Within r2SCAN0, Heusler Co2TiSn (Fm-3m, no. 225) is found to have a magnetic moment of 0.51 μB/atom. In the lab, Co2TiSn (Fm-3m) shows a saturation moment per atom of 0.49 μB.
huntite-type GdFe3(BO3)4 was studied in LAK (remark: in its own antiferromagnetic order), where its magnetic moment equals 0.00 μB/atom.
Within r2SCAN+D3, GdAlO3 perovskite (Pnma, no. 62) (remark: in its own antiferromagnetic order) is found to have a magnetic moment of 0.00 μB/atom.
Within LAK, cubic Ca3Fe2Si3O12 (Ia-3d, no. 230) (remark: in its own antiferromagnetic order) is found to have a magnetic moment of 0.00 μB/atom.
C15 HfV2 was studied in revPBE, where its magnetic moment equals 0.30 μB/atom.
cubic CeIn3 (Pm-3m, no. 221) was studied in vdW-DF3-opt2 (remark: in its own antiferromagnetic order), where its magnetic moment equals 0.00 μB/atom.
Within rVV10, NaMnF3 (Pnma) (remark: in its own antiferromagnetic order) is found to have a magnetic moment of 0.00 μB/atom.
Within rVV10, cubic YbB6 (Pm-3m, no. 221) is found to have a magnetic moment of 0.00 μB/atom.
Within AM05, MgCu2-type CeAl2 is found to have a magnetic moment of 0.26 μB/atom.
orthorhombic Ba2GdInTe5 (Cmc21, no. 36) was studied in DFT (PBEsol) (remark: in its own antiferromagnetic order), where its magnetic moment equals 0.00 μB/atom.
Within vdW-DF-cx, A15 V3Si (Pm-3n) is found to have a magnetic moment of 0.00 μB/atom.
fluorite TbO2 (Fm-3m, no. 225) (4f electrons in the valence) was studied in DFT-LDA (remark: in its own antiferromagnetic order), where its magnetic moment equals 0.00 μB/atom.
Within HSEsol, trigonal EuZn2P2 (P-3m1, no. 164) is found to have a magnetic moment of 1.40 μB/atom. When it is measured, the saturation moment per atom is 1.4 μB (trigonal anti-La2O3 (CaAl2Si2) type, single crystal, in a saturating field, magnetisation versus field).
L12 TaRh3 (Pm-3m, no. 221) was studied in r2SCAN+D4, where its magnetic moment equals 0.00 μB/atom.
CoPS3 (C2/m) was studied in r2SCANh (remark: in its own antiferromagnetic order), where its magnetic moment equals 0.00 μB/atom.
Within vdW-DF2, Heusler Ni2TiIn is found to have a magnetic moment of 0.00 μB/atom.